Calculated properties

## bismuth tantalate (BiTaO₄) (No. 36), uniaxial strain ∥ [100]: +0.75%
SevenNet-l3i5+D3(BJ) (machine-learned potential) results
atomic volume: 13.9 Å³/atom
measured: unstrained BiTaO4 (Pnna): volume = 13.72 Å³/atom (diffraction)

## ordered Ga₀.₅Al₀.₅As (No. 156)
DFT-PBEsol results
polycrystalline shear modulus in the Voigt-Reuss-Hill approximation: 40.03 GPa
E_VRH: 101.0 GPa
elastic stiffness constant C11: 129.8 GPa
elastic stiffness constant C12: 47.54 GPa
elastic stiffness constant C13: 32.81 GPa

## BiHgNSi (No. 156)
MACE-MPA-0 (machine-learned potential) results
atomic volume: 23.4 Å³/atom

## InKTe₂ (No. 140)
DFT-PBEsol results
remark: without LO-TO splitting
top zone-centre optical mode: 184 1/cm

## 6H-zinc sulfide, uniaxial strain ∥ [0001]: -4.5%
DFT-PBE results
remark: without LO-TO splitting
top zone-centre optical mode: 342 1/cm
measured: unstrained ZnS (F-43m): highest zone-centre phonon = 277.5 cm⁻¹ (16 K, Raman scattering)

## NbSn₂ (No. 70), uniaxial strain ∥ [010]: -0.5%
WC results
calculated energy band gap: 0.00 eV
measured: unstrained NbSn2 (Fddd): band gap = 0 eV (a metal, no gap)

## AuCr2RuO4 (C2/m)
MACE-MPA-0 (machine-learned potential) results
remark: not the ground state; without LO-TO splitting
top zone-centre optical mode: 617 1/cm

## tin dioxide (SnO₂) (No. 180)
HSE06@PBE results
calculated min. direct gap: 3.757 eV
measured: SnO2 (P42/mnm): band gap = 3.5 eV (approximate)

## cubic germanium telluride (No. 225)
DFT-PBEsol results
crystallographic density Dx: 6.449 g/cm^3
average nearest-neighbor distance ⟨dNN⟩: 2.954 Å
unit cell dimension a: 5.908 Å
average of the 6 shortest interatomic distances from the Te site: 2.954 Å
measured: density = 6.14 g/cm³ (halite), a = 6.01 Å (rocksalt)

## PdS₃SeW (No. 156), 4.5 GPa
r2SCAN+rVV10 results
calculated energy band gap: 0.00 eV

## CeS₆Sr₂W (No. 123), 4 GPa
DFT-PBE results
remark: doubtful
magnetization M: 0.00 μB per atom

## FeN₂W (No. 187), shear strain of +1.5% between the [112̄0] and [0001] directions
DFT-PBEsol results
average DOS within approximately ±0.4 eV of the Fermi level: 0.552 states/eV per atom
maximum local spin moment: 2.391 Bohr magnetons
strain energy Es: 0.193 meV/atom
σ_shear: 0.622 GPa

## GaAl4Sb5 (R3m), +1.5% biaxial strain in the (0001) plane, other dimensions held
DFT (LDA) results
calculated min. direct gap: 0.469 eV
measured: Al0.8Ga0.2Sb (alloy, F-43m): band gap = 1.49 eV (300 K, cast ingot, p-type 8.6e17 to 2.8e18 cm-3, optical)

## CdHgSe2 (P-4m2)
DFT-PBE results
atomic volume: 30.2 Å³/atom

## HfN₂W (No. 187), biaxial ε∥ = +4.5%, (0001) plane
DFT (r2SCAN) results
strain along the (0001) plane normal: -4.166 %

## CNb₂Si (No. 123), biaxial ε∥ = -2%, (001) plane
DFT-PBE results
average DOS within approximately ±0.2 eV of the Fermi level: 0.508 states/eV per atom
average Fermi velocity: 5.845 10⁵ m/s
strain energy Es: 18.71 meV/atom
average in-plane normal stress (+ tensile, − compressive): -11.00 GPa